{"formula": "MgHPO3·H2O", "sg": "Pmn21", "xc": "PBE", "net spin moment [μB/atom]": 0.00}
{"formula": "KCH3", "sg": "P6_3mc", "xc": "HSE06", "computed smallest valence-to-conduction band separation at the same k-point [eV]": 3.46}
{"formula": "MgLi2GeO4", "sg": "Pc", "measured": "MgLi2GeO4 (orthorhombic Pmn2_1, Pmn21): band gap = 5.47 eV (powder, 300 K, diffuse reflectance spectroscopy)", "xc": "HSE06", "computed smallest valence-to-conduction band separation at the same k-point [eV]": 5.90}
{"formula": "BaPtCl6", "sg": "R-3", "xc": "HSE06", "computed bandgap [eV]": 3.11}
{"formula": "Ga2BaGeS6", "sg": "P1", "case": "no spin", "measured": "Ga2BaGeS6 (trigonal, R3): density = 3.89 g/cm³ (calculated from lattice parameters, X-ray)", "xc": "r2SCAN+rVV10", "density ρ [g cm⁻³]": 3.90, "cohesive energy [eV per atom]": 4.20}
{"formula": "BiCaO2Cl", "sg": "I4mm", "xc": "r2SCAN+rVV10", "net spin moment [μB/atom]": 0.00}
{"formula": "Rh2KS2", "sg": "I4/mmm", "xc": "PBE", "formation energy per atom [eV per atom]": -0.50}
{"formula": "KCuO", "sg": "I4/mmm", "xc": "r2SCAN+rVV10", "computed smallest valence-to-conduction band separation at the same k-point [eV]": 1.70}
{"formula": "Ir7Fe9", "sg": "Pm-3m", "xc": "r2SCAN", "formation energy per atom [eV per atom]": -0.15}
{"formula": "BeCs2SiO4", "sg": "Cm", "xc": "r2SCAN+rVV10", "volume [Å³/atom]": 17.7}
{"formula": "Nb4GaTe4Se4", "sg": "F-43m", "xc": "PBE", "formation energy per atom [eV per atom]": -0.67}
{"formula": "In2Mg2BaN4", "sg": "C2/m", "xc": "r2SCAN", "formation energy per atom [eV per atom]": -0.58}